DFT results

compound, space group, case, functional, remark, result, experiment
orthorhombic TaNbP2(100) slab, "Imm2, orthorhombic", 6.6 Å thin film, DFT-PBE, -, work function 4.77 eV, -
BeNi, Pm-3m, "(110) surface, 9.1 Å film", DFT-PBEsol, -, work function 5.28 eV, -
hexagonal TaMoTe4, "P-6m2, hexagonal", "Mo-site Fe, sublattice concentration 1/4", rev-vdW-DF2, -, spin polarisation near the Fermi level 9.45 %; net spin moment of the cell 1.357 μB; largest spin moment on one atom 1.612 μB, -
tetragonal Hf3CN2, "I4/mmm, tetragonal", "neutral vacancy on the Hf sublattice (next to 1 C and 5 N), 30 atoms/cell", DFT-PBE, -, mean outward shift of the defect site's first shell of neighbours 0.123 Å; largest shift of a host atom 0.129 Å, -
zinc-blende HgSe, "F-43m, cubic", "Hg-site Al, 6.25% Al substitution", DFT-PBEsol, -, calculated gap between filled and empty levels 0.000 eV, -
hexagonal Ti(10-10) slab, "P6/mmm, hexagonal", 6.6 Å thin film, DFT-PBE, -, work function 3.58 eV, Ti (P63/mmc): work function 4.33 eV
trigonal CaBe2As2(11-20) slab, "P-3m1, trigonal", 11.4 Å thin film, optB86b-vdW, -, ionization energy 4.07 eV, -
cotunnite (PbCl2), -, "(100) surface plane, 11.3 Å thin film", DFT-PBEsol, -, electron affinity 2.92 eV, -
monoclinic TaNbAl6, "C2/m, monoclinic", "neutral Ta-on-Al antisite (next to 8 Al, 2 Nb and 2 Ta), vs. pure elements, 24 atoms/cell", PET-MAD-S 1.6 (machine-learned potential), -, defect formation energy 1.08 eV, -
β-Ti3Au, Pm-3n, "Ag substituting for Au, 1 in 8", DFT-PBEsol, -, density of states within about 0.4 eV of the Fermi level 1.105 states/eV per atom, -
orthorhombic Si2GeO6, "C222, orthorhombic", -, hybrid DFT (HSE06), doubtful: it includes the strain energy of another functional's geometry, energy of mixing from SiO2 and GeO2 in the P6222 structure 1.685 meV/atom, -
tetragonal LaAlO3, "I4/mcm, tetragonal", -, DFT-PBE, -, calculated band gap 3.56 eV, LaAlO3 (amorphous): band gap 5.6 eV